Simulation summary

When ordered LiTa0.5Nb0.5O3 [R-3] is calculated with vdW-DF-C09, the mean atomic volume is 10.6 Å^3/atom.
When W2MoO9 [Cmmm] is calculated with vdW-DF2 (remark: doubtful: it includes the strain energy of another functional's geometry), the formation energy is -2.32 eV per atom.
When CuPt-ordered InSb0.5As0.5 is calculated with GGA-PBEsol (remark: without LO-TO splitting), the maximum zone-center phonon frequency (no LO-TO splitting) is 208 cm-1.
We ran PET-OMAD-S+D3(BJ) (machine-learned potential) on ordered In0.5Ga0.5Se0.5Te0.5 [R3m] (+1% (0001) biaxial strain) and found that its mean atomic volume is 27.7 Å^3/atom.
We ran GGA-PBEsol on indium orthovanadate-III and found that its mean atomic volume is 13.6 Å^3/atom. In experiments on it, the volume is 13.53 Å³/atom (diffraction).
We ran PET-OMat-S (machine-learned potential) on Sc2GaN3 [Immm] (uniaxial [100] strain of +3.6%) and found that its mean atomic volume is 11.3 Å^3/atom.
When C15 LaNi2 [Fd-3m] is calculated with r²SCAN, the lowest q = 0 optical phonon frequency ν_opt (minus sign if imaginary) is 99.50 cm-1.
We ran GGA-PBE on ordered In0.5Ga0.5Sb [P3m1] (uniaxial [1-100] strain of +1.5%) and found that its cell parameter a is 4.579 Å, its cell length c is 7.459 Å, its density is 5.301 g/cm³, its average nearest-neighbour interatomic distance is 2.748 Å, its shortest bond length from In to its first coordination sphere is 2.827 Å and its d_max from In to its first coordination shell is 2.874 Å.